Computed values

formula  space group  case  theory  remark  result  observed
cubic perovskite yttrium orthoaluminate  -  -  PBEsol  -  directionally averaged hole effective mass (harmonic mean) 0.727 m_e; G_VRH 147.0 GPa; isotropic Young's modulus in the Voigt–Reuss–Hill (VRH) scheme 358.8 GPa; elastic stiffness c11 398.8 GPa; elastic stiffness c12 121.0 GPa  -
PdCo₂Si₆  P3̄m1, no. 164  -4.5% biaxial strain in the (10-10) plane  r2SCAN  -  calculated energy band gap 0.00 eV  -
Sc₂In₃GaN₆  Cm, no. 8  -  LDA  doubtful  directionally averaged hole effective mass (harmonic mean) 0.658 m_e  -
ordered YTa₀.₅Nb₀.₅O₄  C2, no. 5  -  mBJ  -  directionally averaged hole effective mass (harmonic mean) 2.207 m_e  -
ordered Mg₀.₇₅Cd₀.₂₅  Pm3̄m, no. 221  -  PBE+U  -  V/N 22.1 A^3/atom  -
ordered Ga₀.₅Al₀.₅N  P3m1, no. 156  -1% uniaxial strain along [1-100]  PET-MAD-S 1.6 (machine-learned potential)  -  V/N 10.8 A^3/atom  -
w-BN  P63mc  +1% uniaxial strain along [1-100]  GFN1-xTB (tight binding)  -  V/N 6.0 A^3/atom  unstrained BN (F-43m): volume = 5.91 Å³/atom (diffraction)
ordered Hf₀.₅Zr₀.₅O₂  P4̄m2, no. 115  +4.5% shear strain between [001] and [110]  PBE0  -  calculated minimum vertical band gap 6.838 eV  -
Pd2CuAg  C2/m  -  PBE  -  ρ 10.55 g cm⁻³; mean nearest-neighbour distance 2.709 Å; a-axis lattice constant 9.186 Å; cell length b 2.798 Å; c-axis lattice parameter 4.803 Å; β angle of the conventional unit cell 101.7 deg  -
GaAs  P63/mmc  -  PBE+D3(BJ)  -  density of states within about 0.2 eV of the Fermi energy 0.422 states/eV per atom; average electron speed at the Fermi level 8.558 10⁵ m/s; relative energy vs. the sphalerite-type polymorph 290.0 meV/atom  -
BaPd₂PGe  P4mm, no. 99  -  PET-MAD-S 1.6 (machine-learned potential)  -  frequency of the lowest Γ-point optical mode (negative values denote imaginary frequencies) 103.4 cm⁻¹  -
ordered InTe₀.₂₅Se₀.₅S₀.₂₅  P3m1, no. 156  -  PET-MAD-S 1.6+D3(BJ) (machine-learned potential)  -  V/N 29.8 A^3/atom  -